Ba2Co(SeO3)2Cl2 (Pnnm): calculated and measured properties

Volume: experiment: 17.72 Å³/atom (293 K, diffraction) | calculated: r2SCAN+U 17.86 Å³/atom; PBEsol 17.38 Å³/atom; MACE-MPA-0 (machine-learned potential) 18.71 Å³/atom